rock-salt LaSe(110) surface, 8.5 Å thick / r2SCAN / surface formation energy: 0.97 J/m^2
TaVO5 (P21/m) / HSE06 / calculated lowest direct bandgap: 3.209 eV
tetragonal TaNaO3 / PBEsol / cell volume per atom: 11.9 Å^3/atom; vs experiment: TaNaO3 (Pnma): volume 11.74 Å³/atom (diffraction)
MgY2Se4 spinel / PBE0 / calculated band gap: 2.92 eV
SnPtS4 (P2/m), sheet, 3 layers / HSE06@PBE / calculated band gap: 1.84 eV
Ti2HfCN2 (Cm), under -1.5% of biaxial strain in the (11-20) plane / LDA / DOS near E_F (about ±0.4 eV): 0.331 states/eV per atom
W2Se3Te (P3m1, no. 156), neutral hydrogen interstitial defect, 24-site supercell / rev-vdW-DF2 / largest displacement of a host atom: 0.082 angstrom
In2CS (R3m, no. 160) / MACE-MPA-0 (machine-learned potential) / lowest zone-center optical phonon frequency (negative if imaginary): 49.56 cm-1
Al6CuPt2 (P-3m1, no. 164) / PET-MAD-S 1.6 (machine-learned potential) / lowest zone-center optical phonon frequency (negative if imaginary): 68.59 cm-1
SnGeSeTe (R3m) / LDA / B_0: 46 GPa
2H-SiC, substitutional nitrogen impurity at the carbon site, on 1 of 24 sublattice sites / PBEsol (remark: doubtful) / total spin magnetic moment of the cell: 0.394 μB / largest on-site spin moment: 0.002 μB
InAg, film, in (100) orientation,, slab thickness of about 7 Å, surface indexed in the ordered cell / PBEsol / E_vac − E_F: 4.28 eV
Ir3RuO8 (Cmmm, no. 65), neutral ruthenium on the iridium site (site 1 of 2), 24-site supercell / SCAN / DOS near E_F (about ±0.4 eV): 0.470 states/eV per atom
AuSb2 (Pa-3), Bi substituting for Sb, 1 in 16 / PBE / length of lattice vector a: 6.796 angstrom / doped-site bond distance d_avg, averaged over the 4 nearest neighbours: 2.922 angstrom / ΔV_atom/V_atom: 0.708 %
NbWTe4 (Cm), sheet, 1 layer / rVV10 / E_vac − E_F: 5.07 eV
Ge2N2O (Cmc21, no. 36) / SevenNet-0 (machine-learned potential) / arithmetic mean of the Voigt and Reuss shear moduli: 52.90 GPa / Hill-averaged Young's modulus: 127.2 GPa / Poisson's ratio (Voigt–Reuss–Hill average): 0.203 / longitudinal wave velocity of the polycrystalline aggregate: 5.681 km s⁻¹ / S-wave velocity of the polycrystalline material: 3.470 km s⁻¹ / elastic-constant Debye temperature T_D: 469.9 K
GaInO3 (R-3) / PBE / E_f: -1.67 eV atom⁻¹
InN(10-10) surface, 12.4 Å thick / PBEsol / ionization potential: 5.25 eV
gallite (GaCuS2), (110) surface, 9.5 Å thick / LDA (remark: doubtful: it includes the strain energy of another functional's geometry) / surface formation energy: 0.75 J/m^2
MoSe2, nanosheet / HSEsol / CBM depth below vacuum: 3.70 eV
GaAl2InAs3Sb (Cm, no. 8) / r2SCAN / cell volume per atom: 25.7 Å^3/atom
Cd4STeSe2 (Pm, no. 6) / r2SCAN / cell volume per atom: 29.5 Å^3/atom
TiS2 (P-3m1, no. 164) / LDA / average Fermi velocity: 3.593 10⁵ m/s
MnZrSrBaO6 (Pmmm, no. 47) / r2SCAN (remark: not the ground state) / largest on-site spin moment: 2.542 μB